VW2HfN2 (P4mm) (at 4 GPa) was studied in GGA-PBEsol, where its near-Fermi-level density of states (DOS, window half-width ≈ 0.2 eV) equals 0.407 states/eV per atom.

Within GGA-PBE, ordered GeS0.5Te0.5 (Pm) ((100) biaxial strain, ε = -1.6%) is found to have a unit cell dimension a of 4.421 Å, a b of 3.940 Å, a length of lattice vector c of 5.924 Å, a mass per unit volume of 4.941 g cm⁻³, an average nearest-neighbour interatomic distance of 2.558 Å and a min. Te–1NN distance of 2.830 Å.

Hg4Pb4S7Se (Cm) was studied in HSE06@PBE, where its computed bandgap energy equals 1.69 eV.

InGa2AlO6 (R3) (-2.25% uniaxial strain along [1-100]) was studied in PBE+D3(BJ) (remark: doubtful), where its hole eff. mass (directional harmonic avg.) equals 1.408 m_0.

Within HSE06@PBE, Ta2AgLiO6 (R3) ((0001) biaxial strain, ε = -0.5%) is found to have a computed bandgap energy of 4.15 eV.

PbCu2O2 (C2/c) ((010) biaxial strain, ε = -0.75%) was studied in GGA-PBE, where its strain energy equals 0.509 meV/atom and its average of the two in-plane principal stresses (tension taken as positive) equals -0.592 GPa.

FeRu (Pm-3m) (-1% biaxial strain in the (001) plane) was studied in CHGNet 0.3.0 (machine-learned potential), where its volume equals 12.8 Å³/atom.

Within SevenNet-0 (machine-learned potential), SnGeSi2O8 (C2) is found to have a volume of 16.3 Å³/atom.

Re2Mo2S3Te5 (Pm) was studied in PBE+D3(BJ), where its near-Fermi-level density of states (DOS, window half-width ≈ 0.4 eV) equals 0.199 states/eV per atom.

In the lab, unstrained CuAlS2 (chalcopyrite, I-42d) shows a band gap of 3.5 eV (direct). chalcopyrite copper aluminium disulphide (uniaxial [001] strain of -1%) was studied in LDA, where its computed direct gap E_g,dir equals 1.857 eV.

AlBNSb (P-6m2) was studied in PBE+D3(BJ), where its G_Hill equals 41.05 GPa, its Young's modulus E in the Hill approximation equals 103.7 GPa, its C11 equals 327.8 GPa, its C12 equals 152.8 GPa, its C13 equals 16.44 GPa and its C33 equals 29.48 GPa.

Ni3Pt4Mn (P4mm) was studied in GGA-PBEsol, where its E_f equals -0.12 eV/atom.

Measurements on unstrained BN (hexagonal, AA' stacking, P63/mmc) find a highest zone-centre phonon of 1366 cm⁻¹ (Raman spectroscopy). w-boron nitride (P63mc) ((0001) plane strained biaxially by +2.4%, remaining dimensions unchanged) was studied in PBE+D4 (remark: without LO-TO splitting), where its highest Γ-point phonon frequency equals 1090 cm^-1.

TiHfC (R3m) was studied in GGA-PBEsol (remark: doubtful: it includes the strain energy of another functional's geometry), where its E_f equals -0.67 eV/atom.

Experiment gives unstrained RhTe2 (Pa-3) a volume of 22.27 Å³/atom (diffraction). 1T-RhTe2 (P-3m1) (-2.4% biaxial strain in the (0001) plane) was studied in GGA-PBEsol, where its volume equals 22.9 Å³/atom.

ordered Mg0.5Zn0.5O (P-4m2) ((001) biaxial strain, ε = +2%) was studied in SCAN, where its volume equals 11.8 Å³/atom.